DFT results

r2SCAN meta-GGA run on monoclinic In2GeSiO7 [Cm] finished: VRH shear modulus G = 58.09 GPa, Hill Young's modulus EH = 154.3 GPa
MACE-MPA-0 (machine-learned potential) run on rhombohedral PtNi3Al4 [R3] finished: VRH shear modulus G = 73.96 GPa, Hill Young's modulus EH = 193.0 GPa, second-order elastic constant C11 = 260.2 GPa, second-order elastic constant C12 = 114.0 GPa, second-order elastic constant C13 = 121.0 GPa, second-order elastic constant C33 = 252.2 GPa
MEAM (force field) run on orthorhombic MnFeNi2 [Pmmm] finished: VRH shear modulus G = 69.27 GPa, Hill Young's modulus EH = 183.4 GPa
PET-OMAD-S (machine-learned potential) run on tetragonal TeMoO6 [P4/mmm] finished: VRH shear modulus G = 109.1 GPa, Hill Young's modulus EH = 266.9 GPa, second-order elastic constant C11 = 500.9 GPa, second-order elastic constant C12 = 1.07 GPa, second-order elastic constant C13 = -6.75 GPa, second-order elastic constant C33 = 470.3 GPa
DFT-LDA run on cubic CaTiO3 (calcium titanate) [Pm-3m], cell parameters taken from PbTiO3 finished: VRH shear modulus G = 99.45 GPa, Hill Young's modulus EH = 245.8 GPa, second-order elastic constant C11 = 302.5 GPa, second-order elastic constant C12 = 81.26 GPa, second-order elastic constant C44 = 92.62 GPa; vs experimental value: unstrained CaTiO3 (perovskite, Pnma): shear modulus = 104 GPa
PET-OMAD-S (machine-learned potential) run on LiPtO6Cl [P312] finished: VRH shear modulus G = 28.08 GPa, Hill Young's modulus EH = 75.49 GPa, second-order elastic constant C11 = 271.5 GPa, second-order elastic constant C12 = 125.6 GPa, second-order elastic constant C13 = 19.36 GPa, second-order elastic constant C33 = 67.23 GPa
DFT-LDA run on WZ gallium arsenide finished: VRH shear modulus G = 45.17 GPa, Hill Young's modulus EH = 112.3 GPa, second-order elastic constant C11 = 139.7 GPa, second-order elastic constant C12 = 47.20 GPa, second-order elastic constant C13 = 30.39 GPa; vs experimental value: GaAs (F-43m): shear modulus = 46.6 GPa; GaAs (zincblende, F-43m): Young's modulus = 120.4 GPa (isotropic polycrystal average)
MACE-MPA-0 (machine-learned potential) run on rhombohedral MnAl2B6 [R-3m] finished: VRH shear modulus G = 92.67 GPa, Hill Young's modulus EH = 247.3 GPa, second-order elastic constant C11 = 471.6 GPa, second-order elastic constant C12 = 208.7 GPa, second-order elastic constant C13 = 141.2 GPa, second-order elastic constant C33 = 356.0 GPa
PET-OMat-S (machine-learned potential) run on rhombohedral ordered InTe0.5S0.5 [R-3m] finished: VRH shear modulus G = 12.73 GPa, Hill Young's modulus EH = 35.01 GPa, second-order elastic constant C11 = 68.74 GPa, second-order elastic constant C12 = 42.48 GPa, second-order elastic constant C13 = 36.99 GPa, second-order elastic constant C33 = 54.29 GPa
PET-MAD-S 1.6 (machine-learned potential) run on cubic NiO (nickel oxide) [Fm-3m] finished: VRH shear modulus G = 48.94 GPa, Hill Young's modulus EH = 136.9 GPa, second-order elastic constant C11 = 284.7 GPa, second-order elastic constant C12 = 195.6 GPa, second-order elastic constant C44 = 52.10 GPa, Poisson's ratio (Voigt–Reuss–Hill average) = 0.399; vs experimental value: shear modulus = 90.77 GPa (single crystal, 298 K), Young's modulus = 231.9 GPa (single crystal, 298 K), C11 = 271 GPa (298 K, ultrasonic), C12 = 125 GPa, C44 = 105 GPa (NaCl-type, 296 K), Poisson's ratio = 0.28 (single crystal, 298 K)
PET-OMat-S+D3(BJ) (machine-learned potential) run on hexagonal ordered InSe0.75S0.25 [P-6m2] finished: VRH shear modulus G = 14.37 GPa, Hill Young's modulus EH = 36.76 GPa, Γ-point frequency of the computational cell's topmost phonon branch = 263.0 cm^-1, energy measured from that of the P3m1 ordering with an unlike-pair fraction of 17% = -0.177 meV/atom
DFT (PBE) run on open-framework silicon (Si24) finished: VRH shear modulus G = 47.24 GPa, Hill Young's modulus EH = 117.7 GPa, structural energy difference relative to the C2/m form = 21.08 meV/atom, Poisson's ratio (Voigt–Reuss–Hill average) = 0.246, hardness (Vickers, empirical estimate) = 7.134 GPa; vs experimental value: Si (Fd-3m): shear modulus = 66.5 GPa; Si (cubic, Fd-3m): Knoop hardness = 1150 kgf/mm² (298 K); Si (diamond, Fd-3m): Poisson's ratio = 0.22 (single crystal); Si (phase not stated): Young's modulus = 160 GPa (membrane material)
PET-OMat-S (machine-learned potential) run on beta-HgS [F-43m], on the lattice of CdS finished: VRH shear modulus G = 17.59 GPa, Hill Young's modulus EH = 47.93 GPa, second-order elastic constant C11 = 70.66 GPa, second-order elastic constant C12 = 51.84 GPa, second-order elastic constant C44 = 26.70 GPa, Poisson's ratio (Voigt–Reuss–Hill average) = 0.363; vs experimental value: unstrained HgS (cubic, F-43m): C11 = 81.3 GPa, C44 = 26.4 GPa; unstrained HgS (β, F-43m): C12 = 62.2 GPa (300 K)
PET-MAD-S 1.6 (machine-learned potential) run on beta-Si3N4 [P63/m] finished: VRH shear modulus G = 122.7 GPa, Hill Young's modulus EH = 313.8 GPa, second-order elastic constant C11 = 402.4 GPa, second-order elastic constant C12 = 183.1 GPa, second-order elastic constant C13 = 109.4 GPa, second-order elastic constant C33 = 525.4 GPa; vs experimental value: shear modulus = 122 GPa (β), Young's modulus = 320 GPa (ceramic, 298 K, hot-pressed, density 3.12 g/cm3), C11 = 433 GPa (single crystal, Brillouin scattering), C12 = 195 GPa (single crystal, Brillouin scattering), C13 = 120 GPa (β, single crystal, single-crystal grains in sintered ceramic), C33 = 600 GPa (β, whiskers)
MACE-MPA-0 (machine-learned potential) run on Mg6SnO7 [R-3m] finished: VRH shear modulus G = 60.12 GPa, Hill Young's modulus EH = 157.8 GPa, second-order elastic constant C11 = 265.8 GPa, second-order elastic constant C12 = 87.04 GPa, second-order elastic constant C13 = 64.78 GPa, second-order elastic constant C33 = 298.6 GPa
MACE-MPA-0 (machine-learned potential) run on SnGeBi4Te8 [C2/m] finished: VRH shear modulus G = 8.36 GPa, Hill Young's modulus EH = 23.31 GPa, Poisson's ratio (Voigt–Reuss–Hill average) = 0.395, speed of sound (longitudinal, polycrystalline) = 2.550 km/s, shear sound speed (polycrystalline) = 1.064 km/s, Debye temperature (elastic) = 111.8 K
DFT (PBE) run on Ba2HfZrO6 [P4/mmm] finished: VRH shear modulus G = 99.16 GPa, Hill Young's modulus EH = 244.5 GPa, second-order elastic constant C11 = 296.8 GPa, second-order elastic constant C12 = 80.58 GPa, second-order elastic constant C13 = 80.49 GPa
MACE-MPA-0 (machine-learned potential) run on cubic Pt2Si (diplatinum silicide) [Fm-3m] finished: VRH shear modulus G = 48.40 GPa, Hill Young's modulus EH = 133.9 GPa, second-order elastic constant C11 = 250.4 GPa, second-order elastic constant C12 = 162.4 GPa, second-order elastic constant C44 = 51.58 GPa
PET-OMat-S+D3(BJ) (machine-learned potential) run on rhombohedral ordered BiSbS1.5Se1.5 [R3m] finished: VRH shear modulus G = 16.88 GPa, Hill Young's modulus EH = 43.38 GPa, second-order elastic constant C11 = 71.45 GPa, second-order elastic constant C12 = 25.87 GPa, second-order elastic constant C13 = 21.69 GPa, second-order elastic constant C33 = 37.78 GPa
PET-OMat-S (machine-learned potential) run on pyrite-type germanium dioxide finished: VRH shear modulus G = 139.5 GPa, Hill Young's modulus EH = 348.4 GPa, second-order elastic constant C11 = 414.2 GPa, second-order elastic constant C12 = 139.5 GPa, second-order elastic constant C44 = 141.0 GPa, Poisson's ratio (Voigt–Reuss–Hill average) = 0.249; vs experimental value: GeO2 (amorphous): shear modulus = 18 GPa, Poisson's ratio = 0.21; GeO2 (amorphous, vitreous): Young's modulus = 43.3 GPa (298 K)
PET-OMAD-S (machine-learned potential) run on cubic ScTi3N4 [Pm-3m] finished: VRH shear modulus G = 180.5 GPa, Hill Young's modulus EH = 434.5 GPa, second-order elastic constant C11 = 549.4 GPa, second-order elastic constant C12 = 91.58 GPa, second-order elastic constant C44 = 153.9 GPa, Poisson's ratio (Voigt–Reuss–Hill average) = 0.203
PET-MAD-S 1.6 (machine-learned potential) run on tetragonal SrZnSi3 [I4mm] finished: VRH shear modulus G = 28.00 GPa, Hill Young's modulus EH = 73.61 GPa, second-order elastic constant C11 = 91.46 GPa, second-order elastic constant C12 = 62.31 GPa, second-order elastic constant C13 = 39.15 GPa, second-order elastic constant C33 = 132.0 GPa
PET-OMat-S (machine-learned potential) run on trigonal SnSi5 [P3m1], cell parameters taken from GeSi5 finished: VRH shear modulus G = 47.10 GPa, Hill Young's modulus EH = 122.5 GPa, second-order elastic constant C11 = 170.4 GPa, second-order elastic constant C12 = 68.80 GPa, second-order elastic constant C13 = 63.59 GPa, second-order elastic constant C33 = 191.5 GPa
DFT-LDA run on hexagonal CaAgAs [P63/mmc], cell parameters taken from SrAgAs finished: VRH shear modulus G = 24.49 GPa, Hill Young's modulus EH = 61.97 GPa, second-order elastic constant C11 = 114.7 GPa, second-order elastic constant C12 = 58.00 GPa, second-order elastic constant C13 = 11.70 GPa, second-order elastic constant C33 = 53.44 GPa